Simulation summary

Calculations on GaCu5 (Cmmm) with MACE-MPA-0 (machine-learned potential) yield a ΔHf of -0.07 eV atom⁻¹.
With DFT (PBEsol), we obtain for LaSiAl3 (I4mm) (at the lattice parameters of LaGaAl3) an electrical resistivity at 300 K of 27.5 μΩ·cm.
Calculations on LiCsGeF6 (P312) (at the lattice parameters of RbLiGeF6) with DFT (PBEsol) (remark: without LO-TO splitting) yield a highest phonon wavenumber at q = 0 (without LO–TO splitting) of 600 cm-1.
Calculations on Nb2TiN3 (P6_3/mmc) with vdW-DF3-opt2 yield a mean atomic volume of 10.2 A^3/atom.
With DFT (PBEsol), we obtain for NiPt4 (C2/m) a cell length a of 4.734 Å, a unit-cell parameter b of 2.728 Å, a cell parameter along the c axis of 11.15 Å, a calculated density of 19.54 g cm⁻³, an average nearest-neighbor distance of 2.632 Å and an average distance d_avg from Ni to the 12 nearest atoms of 2.650 Å.
Calculations on Ni3Ba2 (P-3m1) with OFR2 (remark: doubtful) yield an electronic DOS in a window of about ±0.2 eV centered on the Fermi energy of 0.955 states/eV per atom.
With hybrid DFT (HSE06), we obtain for Ba3Al2MoO9 (P-3m1) a calculated energy gap of 3.25 eV.
With MEAM (force field), we obtain for PtMo (Pmma) ((010) plane strained biaxially by -2.4%, remaining dimensions unchanged) a strain energy per atom of 34.62 meV per atom and a mean in-plane stress (negative in compression) of -16.70 GPa.
Calculations on rock-salt zirconium carbide (-2% [111] uniaxial strain) with DFT (r2SCAN) yield an electronic DOS in a window of about ±0.2 eV centered on the Fermi energy of 0.133 states/eV per atom, a strain energy per atom of 6.655 meV per atom and a stress along the uniaxial loading direction (positive for tension) of -8.097 GPa.
With r2SCAN+rVV10, we obtain for CuPd2Mn (Fm-3m) a magnetic moment per atom of 1.16 μ_B/atom.
Calculations on Al8La3Ca (P3m1) with DFT (r2SCAN) yield a phonon resistivity ρph perpendicular to c at T = 300 K of 67.82 μΩ·cm, a phonon-limited resistivity along the c axis at 300 K of 64.26 μΩ·cm, an electron-phonon coupling parameter of 0.531 and an electronic mean free path ℓ at 300 K of 3.943 nm.
Calculations on TlPO4 (I-4) with hybrid DFT (HSE06) (remark: doubtful: it relaxed to a cell whose proportions differ from the given one's by over 8%) yield a calculated minimum direct band gap of 4.451 eV and a reciprocal of the direction-averaged inverse hole effective mass of 3.102 m0.
Calculations on CoPt2Pd (P4/mmm) with r2SCAN+SOC yield a magnetic moment per atom of 0.74 μ_B/atom.
With r2SCAN-L, we obtain for orthorhombic perovskite lanthanum gallate (remark: doubtful: the cell isn't fully relaxed) a mean atomic volume of 11.9 A^3/atom. In experiments on it, the volume is 11.78 Å³/atom (diffraction).
Calculations on Ti2TaC2N (P3m1) with RPA@r2SCAN yield a ΔHf of -1.10 eV atom⁻¹.
Calculations on magnesium germanium nitride (MgGeN2) (I-42d) with PET-OMat-S (machine-learned potential) (remark: without LO-TO splitting) yield a highest phonon wavenumber at q = 0 (without LO–TO splitting) of 709 cm-1.
With DFT (r2SCAN), we obtain for Rb2P3N3 (Fmmm) a me* of 0.34 m0.
Calculations on Au2Nb3 (I4/mmm) with DFT (PBEsol) yield an electronic DOS in a window of about ±0.2 eV centered on the Fermi energy of 0.677 states/eV per atom.
Calculations on aluminum tantalate (AlTaO4) (F-43m) with LC-ωPBE yield a calculated energy gap of 11.81 eV.
Calculations on Mg4SiGeO8 (I-4) with rigid-ion Morse (force field) yield a mean atomic volume of 12.0 A^3/atom.
With optB88-vdW, we obtain for Sn3Ti2S10 (P-3m1) (at the lattice parameters of Hf2Sn3S10) a calculated energy gap of 0.50 eV.
Calculations on CdAuI3 (C2/m) with r2SCAN+D3(BJ) (remark: doubtful) yield a reciprocal of the direction-averaged inverse hole effective mass of 1.201 m0.
With optB88-vdW, we obtain for Ag2SeI4 (I4/m) a me* of 0.61 m0.
Calculations on AlN (Fm-3m) (-2.4% biaxial strain in the (001) plane) with r2SCAN+D3(BJ)-ATM yield a static dielectric constant of 17.5. In experiments on unstrained AlN (P63mc), the static permittivity is 8.9.
Calculations on ZnSeF (C2) (+2.4% (001) biaxial strain) with DFT (r2SCAN) yield a mean atomic volume of 21.8 A^3/atom.
With r2SCAN+D4, we obtain for AgKF6 (R-3m) a min. optical phonon freq. at Γ (imag. as negative) of -53.06 cm-1, an average electronic part of the relative permittivity of 2.806 and a n∞ (orientational average) of 1.675.
Calculations on PbNi2O4 (Fd-3m) with r2SCAN+rVV10 yield a ΔHf of -1.15 eV atom⁻¹.
With DFT (LDA), we obtain for V3CN2 (Ima2) an electronic DOS in a window of about ±0.4 eV centered on the Fermi energy of 0.331 states/eV per atom.
Calculations on half-Heusler CoTiAs (F-43m) (at p = 4 GPa) with SCAN yield a mean atomic volume of 13.9 A^3/atom.
Calculations on CdMn2SnO6 (R3) with hybrid DFT (HSE06) yield a cell length a of 5.236 Å, a cell parameter along the c axis of 14.54 Å, a calculated density of 6.306 g cm⁻³ and an average nearest-neighbor distance of 1.976 Å.
With PET-OMAD-S (machine-learned potential), we obtain for InSe (I4/mcm) a ΔHf of -0.42 eV atom⁻¹. In experiments on InSe (phase not stated), the formation enthalpy is -28.2 kcal/mol (298 K, combustion calorimetry).
Calculations on Hg3ZnSe4 (R3m) with Stillinger-Weber (force field) yield a min. optical phonon freq. at Γ (imag. as negative) of 30.40 cm-1.